Simulation summary

Within LDA, CuGe2Bi3 [Imm2] is found to have a calculated electronic band gap of 0.00 eV. Within PBEsol, Mg$_{4}$CuAg$_{3}$Al$_{4}$ [No. 10] is found to have a calculated electronic band gap of 0.00 eV. Within MGGAC, PbTiF$_{6}$ [No. 225] (uniaxial strain ε = +1.5% along [001]) is found to have a calculated electronic band gap of 4.19 eV. Within HSEsol, Y$_{6}$MoO$_{12}$ [No. 148] ([11$\bar{2}$0] axis strained by +3%, remaining dimensions unchanged) is found to have a calculated electronic band gap of 3.65 eV. Au$_{2}$AgZn [No. 6] was studied in LDA (VWN), where its calculated electronic band gap equals 0.00 eV. Within HSE06, BaFBr [No. 187] (fixed BaFI cell) is found to have a calculated electronic band gap of 5.52 eV. Measurements on unstrained BaFBr (P4/nmm) find a band gap of 8.3 eV (excitation spectrum threshold). Within evGW0@r²SCAN, SrCaO$_{2}$ [No. 123] (fixed CaCdO$_{2}$ cell) is found to have a calculated electronic band gap of 5.58 eV. TaNbBi$_{2}$ [No. 25] (+2% (010) biaxial strain, out-of-plane dimension fixed) was studied in HSE06, where its calculated electronic band gap equals 0.00 eV. Within HSE12, GaAl$_{2}$P$_{2}$Sb [No. 119] (at a pressure of 2 GPa) is found to have a calculated electronic band gap of 1.78 eV. Within r2SCAN, YNaO$_{2}$ [No. 166] (fixed YCuO$_{2}$ cell) is found to have a calculated electronic band gap of 2.30 eV. Within LDA (VWN), Li$_{2}$Ga [No. 63] (uniaxial strain ε = -2% along [010]) is found to have a calculated electronic band gap of 0.00 eV. Within HSE06, CsVOBrCl3 [P1] is found to have a calculated electronic band gap of 2.32 eV. Within revTPSS, SeO$_{2}$ [No. 19] is found to have a calculated electronic band gap of 3.56 eV. Within r2SCAN, HfZrO4 [Pmmn] is found to have a calculated electronic band gap of 4.78 eV. Within SCAN, SrSn$_{2}$Sb$_{2}$ [No. 166] is found to have a calculated electronic band gap of 0.00 eV. Within HISS, SnCdZnO$_{3}$ [No. 164] is found to have a calculated electronic band gap of 1.09 eV. Within r2SCAN, Al$_{2}$PAsO$_{8}$ [No. 65] (strained +1.2% in shear between [001] and [100]) is found to have a calculated electronic band gap of 2.69 eV. AgAlS$_{2}$ [No. 115] (fixed AgAlSe$_{2}$ cell) was studied in ωB97X, where its calculated electronic band gap equals 6.89 eV. Measurements on unstrained AgAlS2 (I-42d) find a band gap of 3.13 eV (single crystal, room-temperature gap). Within HSE06, MgAg2Cu [I4/mmm] (-2.4% biaxial strain in the (110) plane) is found to have a calculated electronic band gap of 0.00 eV. SrSnV2O8 [P-3m1] (-4.5% biaxial strain in the (11-20) plane, other dimensions held) was studied in DD-RSH-CAM, where its calculated electronic band gap equals 6.97 eV. MnPd$_{2}$O$_{6}$ [No. 162] was studied in optB86b-vdW+U, where its calculated electronic band gap equals 0.98 eV. Within N12, Mg$_{2}$Sn$_{2}$Se$_{3}$Te [No. 8] (biaxially strained by -3% in the (100) plane) is found to have a calculated electronic band gap of 0.30 eV. Within HSE06, ScTiAu$_{2}$ [No. 51] (remark: doubtful: the cell isn't fully relaxed) is found to have a calculated electronic band gap of 0.00 eV. NaBGeO$_{4}$ [No. 82] was studied in HSE06, where its calculated electronic band gap equals 6.57 eV.